Simulation summary

- orthorhombic HZO in Pmmn, no. 59, -3% (001) biaxial strain, out-of-plane dimension fixed: HSE06@PBE calculated smallest direct gap 6.471 eV
- monoclinic Si₇C in C2/m, no. 12, +1.5% equibiaxial strain in (001): DFT (PBEsol) density of states within about 0.4 eV of the Fermi level 0.102 states/eV per atom, energy relative to the unstrained cell 5.276 meV/atom, mean in-plane stress, positive in tension 3.224 GPa
- rhombohedral BaFe₂TiO₆ in R3, no. 146: PET-OMat-S (machine-learned potential) bulk modulus 135 GPa
- hexagonal chromium diboride in P6/mmm, no. 191, same cell size and shape as MoB₂: DFT (PBEsol) calculated band gap 0.00 eV; vs measured: unstrained CrB2 (P6/mmm): band gap 0 eV (a metal, no gap)
- molybdenum diselenide, atomically thin sheet: DFT-LDA ionization energy 5.56 eV
- tungsten disulphide, atomically thin sheet, uniaxial strain of +6% parallel to the shortest primitive vector: rSCAN calculated band gap 0.00 eV
- InAlNSb in R3m, +2% biaxial strain in the (0001) plane: r2SCAN meta-GGA (remark: doubtful) mean Fermi velocity 4.671 10⁵ m/s
- monoclinic TiC₃O₈ in C2/m, no. 12: DFT (PBE) (remark: doubtful) volume 9.8 Å³ per atom
- monoclinic GeSiN₂O in Cc, no. 9, +1.5% equibiaxial strain in (100): PET-OMAD-S (machine-learned potential) volume 13.2 Å³ per atom
- 3C-silicon carbide: PET-OMAD-S (machine-learned potential) energy relative to the P3m1 structure -2.61 meV/atom
- orthorhombic In₄PAs₃ in Pmm2, no. 25, +2.4% (001) biaxial strain, out-of-plane dimension fixed: PW91 calculated band gap 0.00 eV
- rock-salt CsBr in Fm-3m, at 1 GPa: DFT (PBEsol) static dielectric constant 5.2; vs measured: CsBr (CsCl type, Pm-3m) at ambient pressure: static permittivity 6.5 (at 970 kHz)
- NbMoS₄, atomically thin sheet, +2% in-plane biaxial strain: MS2 work function 6.21 eV
- HfV5CN5 in P3m1, -1.2% biaxial strain in the (0001) plane: r2SCAN meta-GGA calculated band gap 0.00 eV
- wurtzite indium(III) phosphide: DFT (PBE) volume 26.7 Å³ per atom; vs measured: InP (F-43m): volume 25.27 Å³/atom (diffraction)
- 10H-ZnS in P63mc: r2SCAN meta-GGA calculated smallest direct gap 2.733 eV; vs measured: ZnS (zincblende, F-43m): band gap 3.8 eV (direct)
- rhombohedral CdZnTe₂ in R3m, no. 160, -1.5% equibiaxial strain in (0001): DFT (PBEsol) (remark: without LO-TO splitting) highest zone-center phonon 184 cm⁻¹
- Cd4SSeTe2 in P3m1, -1% uniaxial strain along [0001]: GW (G₀W₀@PBE) calculated band gap 0.77 eV
- K2Ag4Fe2O5 in P21/c: r2SCAN meta-GGA largest spin moment on one atom 3.530 μB
- monoclinic TaNbC in P2/m, no. 10, +0.5% equibiaxial strain in (001): DFT (PBE) density of states within about 0.2 eV of the Fermi level 0.309 states/eV per atom
- rhombohedral Y₂GaInN₄ in R3m, no. 160, same cell size and shape as Y₂ScInN₄: DFT (PBE) hole mass (harmonic mean over directions) 0.627 m_e
- HfZrS3Se in P3m1, +2% uniaxial strain along [0001]: r2SCAN+rVV10 lowest optical phonon at the zone centre (negative if imaginary) 21.35 cm⁻¹
- cubic Sr₂InPO₆ in Fm3̄m, no. 225: DFT (PBEsol) static dielectric constant 18.4
- inverse spinel cadmium orthostannate in Imma, no. 74: r2SCAN meta-GGA bulk modulus 137 GPa
- tetragonal GeSi₃ in P4̄m2, no. 115, +2.4% equibiaxial strain in (100): GW (G₀W₀@PBE) (remark: doubtful: the step to a band edge, which was taken from another method's bands, may not hold here) calculated smallest direct gap 0.859 eV
- Pr2Mn2OsB5 in C2: DFT (PBE) volume 13.5 Å³ per atom
- tetragonal Ti₂CN in P4/mmm, no. 123: PET-OMat-S (machine-learned potential) formation energy -1.37 eV per atom
- monoclinic VNbO₄ in P2₁, no. 4: DFT (PBEsol) magnetic moment 0.33 μB per atom
- orthorhombic MoAg in Cmme, no. 67: SevenNet-l3i5 (machine-learned potential) (remark: doubtful: it relaxed to a cell whose proportions differ from the given one's by over 8%) formation energy 0.24 eV per atom
- tetragonal CdVO₂Se in P4/mmm, no. 123: PET-OMat-S (machine-learned potential) (remark: without LO-TO splitting) highest zone-center phonon 469 cm⁻¹
- tetragonal Ga₂PAs in P4̄m2, no. 115, +1% (100) biaxial strain, out-of-plane dimension fixed: HSE06@PBE calculated band gap 1.74 eV; vs measured: unstrained GaP0.5As0.5 (alloy, F-43m): band gap 2.05 eV
- tetragonal Ga₂AlPAs₂ in I4̄m2, no. 119: PBE+D3(BJ) (remark: doubtful: it includes the strain energy of another functional's geometry) formation energy -0.39 eV per atom